First-principles data

Q: What does DFT (PBE) give for Mg substituting for In in indium gallium aluminum nitride (InGaAl2N4) (P-42m) (1 in 4)?
A: The energy of substitution is -0.27 eV.

Q: What does DFT (PBEsol) give for the Ni-Mn compound NiMn (R-3m) (remark: doubtful)?
A: The formation energy per atom is 0.06 eV/atom.

Task: estimate the DFT (PBEsol) result for the (100) surface plane of titanium nickel germanide (TiNiGe) (Pnma) (6.2 Å film).
Answer: average nearest-neighbor distance 2.349 Å, film thickness t from the outermost nuclear positions 5.314 Å and minimum nearest-neighbour distance 2.260 Å

Task: estimate the DFT (PBEsol) result for the (010) surface plane of ordered Sc0.75Al0.25N (C2/m) (7.7 Å film).
Answer: CBM depth below vacuum 2.92 eV

Q: What does DFT (PBEsol) give for the (0001) surface plane of Mg-Au compound Mg3Au (P6_3/mmc) (8.5 Å film) (remark: doubtful: it includes the strain energy of another functional's geometry)?
A: The specific surface energy is 0.94 J/m2.

Q: What does MACE-MPA-0 (machine-learned potential) give for ordered Hf0.5Ti0.5Ge (Amm2) (remark: doubtful)?
A: The V/N is 17.4 A^3/atom.

Q: What does MS2 give for a neutral Si-on-Sn antisite in GeSi2C2Sn (P3m1) (24-atom cell)?
A: The density of states within about 0.4 eV of the Fermi energy is 0.101 states/eV per atom.

Q: What does PET-OMat-S (machine-learned potential) give for ruthenium cobalt nickel silicide (RuCo2NiSi8) (Pmmm)?
A: The formation energy per atom is -0.39 eV/atom.

Task: estimate the HSE06@PBE result for magnesium zinc aluminum oxide (MgZnAl4O8) (F-43m).
Answer: theoretical band gap Eg 6.14 eV

Task: estimate the PBE+rVV10L result for a neutral H interstitial defect in ordered W0.75Mo0.25S2 (P-6m2) (48-atom cell, from the pure elements) (remark: doubtful: it includes the strain energy of another functional's geometry).
Answer: energy of formation 1.73 eV

Q: What does rVV10 give for a sheet of SnGeSe2 (Pmc21) (2 layers) (remark: doubtful)?
A: The CBM depth below vacuum is 4.16 eV.

Task: estimate the DFT (PBE) result for the (100) surface plane of potassium magnesium arsenide (KMgAs) (P4/nmm) (9.2 Å film).
Answer: specific surface energy 0.49 J/m2

Task: estimate the DFT (PBE) result for IrWO5 (Pm).
Answer: net magnetization 0.00 μB per atom

Task: estimate the DFT (PBE) result for a neutral vacant Nb site (next to 2 C and 4 N) in CNNb2 (Pmm2) (32-atom cell).
Answer: density of states within about 0.4 eV of the Fermi energy 0.503 states/eV per atom

In the lab, bulk InS (Pnnm) shows a band gap of 1.9 eV (single crystal, 300 K, optical measurements).
Q: What does HSE06@PBE give for a sheet of indium sulfide (InS) (P6_3/mmc) (1 layer)?
A: The theoretical band gap Eg is 2.67 eV.

In the lab, bulk AgGaS2 (I-42d) shows a band gap of 2.73 eV.
Task: estimate the PBE+D3(BJ) result for the (110) surface of chalcopyrite AgGaS2 (I-42d) (4.0 Å film).
Answer: theoretical minimum vertical band gap 2.767 eV

Task: estimate the RPBE result for the (110) surface plane of Mg-Au-Cd compound Mg2AuCd (Fm-3m) (7.1 Å film) (remark: doubtful: it includes the strain energy of another functional's geometry).
Answer: specific surface energy 0.45 J/m2

Q: What does DFT (PBEsol) give for Pd substituting for Pt (next to 3 Co, 3 Ir and 6 Pt) in Ir-Co-Pt compound IrCo2Pt3 (P-3m1) (8.33% Pd)?
A: The density of states within about 0.4 eV of the Fermi energy is 1.234 states/eV per atom, the spin polarization near the Fermi level is -33.19 %, the total magnetization of the cell is 16.86 μB and the maximum local spin moment is 1.859 μB.

Q: What does SevenNet-l3i5 (machine-learned potential) give for Ga2AlInO6 (R3)?
A: The formation energy per atom is -2.02 eV/atom.

Task: estimate the DFT (PBEsol) result for the (100) surface plane of palladium nickel germanide (PdNiGe2) (Pmn2_1) (7.0 Å film).
Answer: average nearest-neighbor distance 2.366 Å, film thickness t from the outermost nuclear positions 5.250 Å and minimum nearest-neighbour distance 2.291 Å

Task: estimate the DFT (PBEsol) result for a neutral O interstitial defect in Zr (Fm-3m) (27-atom cell).
Answer: maximum atomic displacement in the host lattice 0.020 Å

Task: estimate the r2SCAN meta-GGA result for the (001) surface plane of rock-salt BrNa (Fm-3m) (14.8 Å film).
Answer: ionization energy 6.66 eV

Task: estimate the DFT (PBEsol) result for a neutral Ga vacancy (site 2 of 5) in Ga5AlAs6 (P3m1) (36-atom cell).
Answer: mean outward relaxation of the nearest neighbours around the defect -0.307 Å and maximum atomic displacement in the host lattice 0.371 Å

Q: What does DFT (PBEsol) give for a (100) film of lanthanum cobalt silicide (LaCoSi) (about 8 Å thick (on the ordered crystal's own axes), with Sn for the outermost Si)?
A: The work function Φ is 3.20 eV.

Q: What does DFT (PBEsol) give for a neutral C interstitial defect in Lu-Th-Al compound LuThAl6 (P-6m2) (24-atom cell, from the pure elements)?
A: The energy of formation is 1.13 eV.

Q: What does MACE-MPA-0+D3(BJ) (machine-learned potential) give for a neutral Ge vacancy in Co4GeSi3 (R3) (32-atom cell, from the pure elements)?
A: The energy of formation is 1.72 eV.

In the lab, O6ThTi2 (C2/m) shows a formation enthalpy of -3097 kJ/mol (298 K, oxide melt drop solution calorimetry).
Q: What does DFT (PBEsol) give for brannerite-type O6ThTi2?
A: The formation energy per atom is -3.41 eV/atom.

Q: What does PET-MAD-S 1.6 (machine-learned potential) give for the (010) surface of ZrTaN2 (C2/m) (6.1 Å film)?
A: The specific surface energy is 2.54 J/m2.

Task: estimate the rVV10 result for Al2B2NP3 (P-6m2).
Answer: formation energy per atom 0.15 eV/atom

Task: estimate the SevenNet-l3i5 (machine-learned potential) result for Ba3TiNb2O9 (P-3m1).
Answer: bulk modulus K 154 GPa

As measured, Zn0.8Mg0.2O (P63mc) has an electron affinity of 3.7 eV (film, UPS and UV-vis Tauc gap).
Task: estimate the B3LYP result for the (110) surface of MgZn4O5 (I4/mmm) (8.5 Å film).
Answer: CBM depth below vacuum 2.87 eV

As measured, the (111) surface of Ni (Fm-3m) has a work function of 5.3 eV ((111) face).
Task: estimate the DFT (PBE) result for the (111) surface plane of γ-Ni (6.0 Å film).
Answer: work function Φ 5.08 eV